Nb3O7F (Cmmm): calculated and measured properties

Band gap: calculated: HSE06 2.21 eV; PW91 1.45 eV; r2SCAN 1.27 eV; PBE 1.62 eV; HSE06@PBE 3.50 eV; LDA 1.46 eV | expt.: 3.39 eV (powder, UV-Vis diffuse reflectance)
Density: calculated: PBE 5.026 g/cm³; r2SCAN 4.35 g/cm³ | expt.: 4.37 g/cm³ (orthorhombic, calculated from X-ray cell)